{"formula": "BaSbO3", "sg": "C2/m", "xc": "HSE06", "computed smallest direct gap [eV]": 2.719, "experiment": "BaSbO3 (breathing-distorted cubic perovskite, Fm-3m): smallest direct gap = 2.54 eV (powder, 300 K, diffuse reflectance spectroscopy)"}
{"formula": "SrPtPb", "sg": "P213", "xc": "r2SCAN", "volume [Å³/atom]": 30.1}
{"formula": "RbNCO", "sg": "R3m", "case": "with the lattice vectors of KNCO", "xc": "r2SCAN", "remark": "without LO-TO splitting", "top optical phonon [cm-1]": 2260}
{"formula": "Ta3Rh3Cu4", "sg": "P3m1", "xc": "r2SCAN", "energy of formation [eV/atom]": 0.15}
{"formula": "tungsten thiotetrabromide", "sg": "P-1", "case": "at p = 2 GPa", "xc": "PET-OMAD-S+D3(BJ) (machine-learned potential)", "volume [Å³/atom]": 23.8, "experiment": "WSBr4 (P21/c) at ambient pressure: volume = 29.21 Å³/atom (diffraction)"}
{"formula": "Ta5Sb", "sg": "Cmmm", "case": "at p = 0.5 GPa", "xc": "r2SCAN", "volume [Å³/atom]": 18.4}
{"formula": "Ta3TiV2Pt2", "sg": "I4mm", "xc": "HSE06", "volume [Å³/atom]": 15.8}
{"formula": "YNi5Al2", "sg": "I4/mmm", "xc": "SG4", "computed band gap [eV]": 0.00}
{"formula": "ScTiIr2", "sg": "P4/mmm", "xc": "vdW-DF-cx", "density of states within about 0.2 eV of the Fermi level [states/eV per atom]": 0.561, "mean Fermi velocity [10⁵ m/s]": 4.285}
{"formula": "PtAgCuAl", "sg": "Pmmm", "xc": "EAM (force field)", "remark": "doubtful: it relaxed to a cell whose proportions differ from the given one's by over 8%", "volume [Å³/atom]": 14.6}
{"formula": "Al3CoNi", "sg": "P3m1", "case": "with the lattice vectors of Al3NiPt", "xc": "LDA", "density of states within about 0.2 eV of the Fermi level [states/eV per atom]": 0.597}
{"formula": "C8H10N14O4", "sg": "P-1", "xc": "HSE06+D3", "computed band gap [eV]": 3.16}
{"formula": "VPtS3Se", "sg": "P3m1", "case": "no spin", "xc": "r2SCAN", "remark": "doubtful: it includes the strain energy of another functional's geometry", "energy relative to the ferromagnetic start [meV per V atom]": 255.7}
{"formula": "TiRu2MoN4", "sg": "P3m1", "xc": "MACE-MPA-0 (machine-learned potential)", "energy of formation [eV/atom]": -0.24}
{"formula": "Ni3AlZn2Ga", "sg": "C2/m", "case": "-2.4% (010) biaxial strain, out-of-plane dimension fixed", "xc": "PET-OMAD-S (machine-learned potential)", "energy relative to the unstrained cell [meV/atom]": 16.43, "mean in-plane stress, positive in tension [GPa]": -9.104}
{"formula": "BaCoBi2", "sg": "Cmcm", "case": "magnetic moments reversed on every other (100) plane", "xc": "r2SCAN", "remark": "doubtful: the run may have ended in a false, metastable or unconverged electronic or spin state", "volume [Å³/atom]": 29.5}
{"formula": "MoRu5CoAl5", "sg": "I-4m2", "xc": "r2SCAN", "energy of formation [eV/atom]": -0.63}
{"formula": "ScNi3Ga2", "sg": "P63/mmc", "case": "[0001] axis strained uniaxially by -1%", "xc": "r2SCAN", "mean transverse strain [%]": 0.233}
{"formula": "scandium thiophosphate", "sg": "P-1", "case": "-2.25% (001) biaxial strain, out-of-plane dimension fixed", "xc": "rMS-RPBEl", "computed band gap [eV]": 2.07}
{"formula": "ordered GaTe0.25Se0.75", "sg": "Cm", "case": "[010] axis strained uniaxially by +0.8%", "xc": "vdW-DF-C09", "remark": "doubtful: the differences between the cells may be largely numerical noise or rounding", "mean electron mass [m_e]": 0.12}
{"formula": "CrIr2", "sg": "I4/mmm", "xc": "PBEsol", "density of states within about 0.4 eV of the Fermi level [states/eV per atom]": 0.958}
{"formula": "MnFePt4Ga2", "sg": "P4/mmm", "xc": "PBEsol", "remark": "without LO-TO splitting", "top optical phonon [cm-1]": 252}
{"formula": "HgBe2Zn2STe4", "sg": "P1", "xc": "SevenNet-0 (machine-learned potential)", "remark": "without LO-TO splitting", "top optical phonon [cm-1]": 427}
{"formula": "carbon diselenide", "sg": "Pa-3", "case": "at p = 6 GPa", "xc": "r2SCAN+rVV10", "remark": "without LO-TO splitting", "top optical phonon [cm-1]": 1321}